Calculated properties

Calculations on Pb7S6Se (C2/m) (+2% uniaxial strain along [001], other dimensions held) with CHGNet 0.3.0 (machine-learned potential) yield an energy relative to the unstrained cell of 1.470 meV/atom and a uniaxial stress, positive in tension of 0.858 GPa.
With GGA-PBE, we obtain for TiHf2NbC4 (C2/m) a density of states within about 0.2 eV of the Fermi level of 0.233 states/eV per atom.
Calculations on monoclinic Mo4Se3Te5 (Pm, #6) with PBE+D3(BJ) yield a formation energy of -0.3 eV/atom.
With HSE06@PBE, we obtain for MgCdZnO3 (Cm) (+1.5% biaxial strain in the (001) plane) a theoretical smallest direct gap of 2.302 eV.
Calculations on a nanosheet of SnGeS4 with HSEsol yield an ionization energy of 7.2 eV.
With GGA-PBEsol, we obtain for rhombohedral ZnHgTe2 (R3m, #160) (+2.4% (0001) biaxial strain) a volume of 32 Å³/atom.
With r²SCAN, we obtain for tetragonal Ti2YS4I (P4/mmm, #123) (remark: doubtful: it includes the strain energy of another functional's geometry) a formation energy of -1.5 eV/atom.
With GGA-PBE, we obtain for trigonal Zn5CdO6 (P3m1, #156) (+1% (0001) biaxial strain) (remark: doubtful: the gap is so narrow that the bands may be inverted) a mean electron effective mass of 0.08 m_e.
With PBE+D3(BJ), we obtain for 3R-MoSSe a bulk modulus of 60 GPa.
With PBEsol+D3, we obtain for zincblende InN a volume of 15 Å³/atom. In experiments on InN (P63mc), the volume is 15.39 Å³/atom (diffraction).
Calculations on tetragonal TiPbO3 (P4mm, #99) with GGA-PBEsol yield a volume of 13 Å³/atom. As measured, TiPbO3 (P4mm) has a volume of 12.62 Å³/atom (298 K, diffraction).
Calculations on Ni3Fe (R-3m) (+3% biaxial strain in the (0001) plane) with LAK yield a density of states within about 0.2 eV of the Fermi level of 0.914 states/eV per atom, a mean Fermi velocity of 3.637 10⁵ m/s, a spin polarisation near the Fermi level of -72.32 % and a largest spin moment on one atom of 2.965 μB. Experimentally, unstrained Ni3Fe (Pm-3m) has an ordered moment of 2.75 μB (for Fe, neutron diffraction).
Calculations on In2GaAlO6 (P-6m2) (-1.5% uniaxial strain along [11-20]) with MACE-MPA-0 (machine-learned potential) yield a volume of 12 Å³/atom.
With GGA-PBEsol, we obtain for CdZn3S3Se (P3m1) (on the lattice of MgZn3S3Se) a theoretical band gap of 1.5 eV.
Calculations on tetragonal CoO (I-4m2, #119) with GGA-PBE yield a volume of 11 Å³/atom. Measurements on CoO (Fm-3m) find a volume of 9.71 Å³/atom (diffraction).
Calculations on Bi2Se (P-3m1) (-0.5% biaxial strain in the (0001) plane) with r2SCAN+D3(BJ) yield a density of states within about 0.4 eV of the Fermi level of 0.437 states/eV per atom, an energy relative to the unstrained cell of 0.247 meV/atom and a mean in-plane stress, positive in tension of -0.364 GPa.
Calculations on orthorhombic ZnCd2F6 (Immm, #71) with GGA-PBEsol yield a mean electron effective mass of 0.37 m_e.
With r²SCAN, we obtain for TaNbO4 (Pmmm) (at 3 GPa) a density of states within about 0.4 eV of the Fermi level of 0.380 states/eV per atom.
Calculations on LaC6 (P63/mmc) with GGA-PBEsol (remark: doubtful) yield a density of states within about 0.4 eV of the Fermi level of 0.223 states/eV per atom.
Calculations on NdCrO3 (Pm-3m) with r2SCAN+rVV10 (remark: not the ground state) yield a theoretical band gap of 0.0 eV. Measurements on NdCrO3 (Pnma) find an optical gap of 3.1 eV (at room temperature, from a Tauc plot of absorption, on a polycrystal).
With EAM (force field), we obtain for orthorhombic PtCoFe2 (Pmmm, #47) a volume of 12 Å³/atom.
Calculations on cubic PtS2 (Fd-3m, #227) with PET-OMat-S (machine-learned potential) yield a volume of 22 Å³/atom. When PtS2 (P-3m1) is measured, the volume is 18.26 Å³/atom (diffraction).
Calculations on anti-CdCl2-type Cs2O (-1.2% (0001) biaxial strain) with GGA-PBEsol yield an energy relative to the unstrained cell of 0.891 meV/atom and a mean in-plane stress, positive in tension of -0.360 GPa.
With r²SCAN, we obtain for V3MoO6 (R3) (+2.4% biaxial strain in the (0001) plane, other dimensions held) (remark: doubtful: the cells may be in different spin or electronic states, so their differences needn't come from the stated change) a net magnetic moment of 0.6 μB/atom.
With LDA, we obtain for 1T-HfSe2 (P-3m1) (remark: doubtful: the gap is so narrow that the bands may be crossed or inverted) a theoretical band gap of 0.1 eV. Measurements on it find a band gap of 1.1 eV.
With GGA-PBE, we obtain for Hf2Ta3C5 (C2/m) a volume of 12 Å³/atom.
Calculations on Au (at p = 4 GPa) with GGA-PBEsol yield a lattice constant a of 4.053 Å, a density of 19.65 g/cm³, a mean distance to the nearest neighbour of 2.866 Å, a shortest distance from Au to its first shell of neighbours of 2.866 Å, a longest distance from Au to its first shell of neighbours of 2.866 Å and a change in volume of -2.109 %. In the lab, Au (Fm-3m) at ambient pressure shows a density of 19.3 g/cm³ (pure). In the lab, Au (cubic, Fm-3m) at ambient pressure shows a = 4.079 Å (300 K).
With GGA-PBEsol, we obtain for V6AlSiC4 (P-6m2) a volume of 10 Å³/atom.
Calculations on BN (P-6m2) (+4.5% biaxial strain in the (0001) plane) with r2SCAN+rVV10 yield an energy relative to the unstrained cell of 111.9 meV/atom and a mean in-plane stress, positive in tension of 41.49 GPa.
Calculations on LaNiSi (I41md) with WC yield a volume of 20 Å³/atom.
With r²SCAN, we obtain for trigonal SnGeCO (P3m1, #156) a formation energy of 0.2 eV/atom.
Calculations on AlBiFe2O6 (R3) (-1.5% uniaxial strain along [0001]) with PET-OMat-S (machine-learned potential) yield a volume of 11 Å³/atom.